PBEsol+D3(BJ) predicts that InGa₃O₆ in R3 (-0.8% biaxial strain parallel to (0001)) has a calculated band gap Eg of 2.14 eV. Experimentally, In0.5Ga1.5O3 (alloy, monoclinic beta-Ga2O3 type (dominant), C2/m) has a band gap of 4.55 eV (film).